crystal, symmetry, system, measured, theory, remark, result
BaZn2As2, No. 123, -, -, HSE06, without LO-TO splitting, highest optical phonon frequency at Γ 162 cm⁻¹
Sn2Cd3SSe4, No. 160, -, -, HSE06, doubtful, calculated Eg 0.38 eV
WMoNiAl, No. 216, -, -, HISS, -, calculated Eg 0.00 eV
Cs2KAc3Te6, No. 12, -, -, PBEsol, -, polycrystalline longitudinal sound velocity 2.760 km s⁻¹; transverse elastic wave velocity in the polycrystal 1.544 km s⁻¹; Debye temperature ΘD from the average sound velocity 145.8 K
TiGa2Al, No. 119, -, -, HSE06, -, "near-Fermi-level density of states (DOS, window half-width ≈ 0.2 eV) 0.293 states/eV per atom; average vF 6.952 10⁵ m/s; G_Hill 88.99 GPa; isotropic Young's modulus in the Voigt–Reuss–Hill (VRH) scheme 212.1 GPa; single-crystal elastic constant C11 211.7 GPa; single-crystal elastic constant C12 95.49 GPa"
HfRhIrSn, No. 216, -, -, PBEsol, -, lowest zone-centre optic mode frequency (negative when imaginary) 59.62 cm⁻¹
Fe2AsPTe2, No. 2, -, -, r2SCAN, -, average volume per atom 17.3 A^3/atom
KVF2Cl2, P4/mmm, -, -, PET-OMat-S (machine-learned potential), -, G_Hill 21.69 GPa; isotropic Young's modulus in the Voigt–Reuss–Hill (VRH) scheme 55.87 GPa; single-crystal elastic constant C11 125.7 GPa; single-crystal elastic constant C12 14.79 GPa; single-crystal elastic constant C13 14.84 GPa; single-crystal elastic constant C33 69.57 GPa
post-perovskite MgGeO3, Cmcm, -, "MgGeO3 (Pbca): optical gap = 5.68 eV (polycrystal, 295 K, diffuse reflectance)", HSE06, -, calculated Eg^dir 4.767 eV
tetragonal yttrium niobate, -, "ε_[001] = -0.75%, uniaxial", unstrained YNbO4 (C2/c): volume = 12.36 Å³/atom (diffraction), r2SCAN+D3(BJ), -, average volume per atom 12.2 A^3/atom
Ge2In2S5, No. 164, -, -, rVV10, -, "near-Fermi-level density of states (DOS, window half-width ≈ 0.2 eV) 0.221 states/eV per atom; G_Hill 18.74 GPa; isotropic Young's modulus in the Voigt–Reuss–Hill (VRH) scheme 48.68 GPa; single-crystal elastic constant C11 94.51 GPa; single-crystal elastic constant C12 40.01 GPa; single-crystal elastic constant C13 23.35 GPa"
SiSe2, P-3m1, -, SiSe2 (Ibam): volume = 28.28 Å³/atom (diffraction), vdW-DF3-opt2, -, average volume per atom 21.6 A^3/atom
rock salt indium antimonide, -, -, -, PBEsol, -, "near-Fermi-level density of states (DOS, window half-width ≈ 0.4 eV) 0.577 states/eV per atom"
Sn2SSe2Te, P3m1, -, -, rVV10, -, average volume per atom 27.6 A^3/atom
calcium magnesium oxide, No. 152, -, -, r2SCAN+D3(BJ)-ATM, -, average volume per atom 13.7 A^3/atom
CaThBr6, C2/m, -, -, PET-MAD-S 1.6+D3(BJ) (machine-learned potential), without LO-TO splitting, highest optical phonon frequency at Γ 221 cm⁻¹
ZrAgSn, No. 186, -, -, HSE06, -, calculated Eg 0.00 eV
ZnIn2SnO6, No. 148, -, -, SCAN+rVV10, -, CBM effective mass 0.21 m_e
AgAl4, R-3m, -1% uniaxial strain along [11-20], -, PET-OMAD-S (machine-learned potential), -, lowest zone-centre optic mode frequency (negative when imaginary) 72.17 cm⁻¹
SrScInO4, No. 36, -, -, SevenNet-l3i5 (machine-learned potential), -, G_Hill 61.06 GPa; isotropic Young's modulus in the Voigt–Reuss–Hill (VRH) scheme 157.2 GPa; highest Gamma-point phonon wavenumber of the calculated cell 604.3 cm⁻¹; excess enthalpy over a mechanical mixture of Cmcm SrSc2O4 and Cmcm SrIn2O4 13.78 meV per atom; Poisson's ratio (Hill) 0.287; polycrystalline longitudinal sound velocity 6.100 km s⁻¹
Cd2SeTe, No. 156, -, -, PBEsol, -, ΔHf -0.45 eV per atom
LaAuAl, No. 44, -, -, r2SCAN, -, ΔHf -0.82 eV per atom
Li2BaSe2, No. 164, -, -, DD-PBE0, -, calculated Eg^dir 4.177 eV
Mg6HgSe3Te4, No. 160, -, -, MACE-MPA-0 (machine-learned potential), -, G_Hill 13.85 GPa; isotropic Young's modulus in the Voigt–Reuss–Hill (VRH) scheme 37.22 GPa; single-crystal elastic constant C11 62.82 GPa; single-crystal elastic constant C12 30.63 GPa; single-crystal elastic constant C13 25.68 GPa; single-crystal elastic constant C33 68.08 GPa
KGaF3, No. 2, -, -, vdW-DF2, -, Debye temperature ΘD from the average sound velocity 242.2 K
AgInSn, No. 10, -, -, BEEF-vdW, -, ΔHf 0.03 eV per atom
IrNi2GaB, No. 123, -, -, PBEsol, -, "near-Fermi-level density of states (DOS, window half-width ≈ 0.2 eV) 0.531 states/eV per atom; G_Hill 53.19 GPa; isotropic Young's modulus in the Voigt–Reuss–Hill (VRH) scheme 147.6 GPa; single-crystal elastic constant C11 381.4 GPa; single-crystal elastic constant C12 130.8 GPa; single-crystal elastic constant C13 111.6 GPa"
Sc3IrIn2Al3, P-62m, -, -, PBEsol, -, ΔHf -0.64 eV per atom
Ni5SiP, No. 123, -, -, HSEsol, -, "near-Fermi-level density of states (DOS, window half-width ≈ 0.2 eV) 0.396 states/eV per atom"
SrCaY2Au4Zn4, No. 12, ε_biax = -2.4% in the (001) plane, -, r2SCAN, "doubtful: the average over energy may be far from the value at the Fermi level itself, and can even change the other way", "near-Fermi-level density of states (DOS, window half-width ≈ 0.4 eV) 0.573 states/eV per atom"
BaSrAgBi, No. 216, under 4 GPa, -, PBEsol, -, calculated Eg 0.00 eV
Zr3Au3Cu2, P-62m, -, -, PET-OMAD-S (machine-learned potential), -, G_Hill 57.81 GPa; isotropic Young's modulus in the Voigt–Reuss–Hill (VRH) scheme 152.0 GPa; single-crystal elastic constant C11 234.4 GPa; single-crystal elastic constant C12 82.82 GPa; single-crystal elastic constant C13 115.5 GPa; single-crystal elastic constant C33 149.8 GPa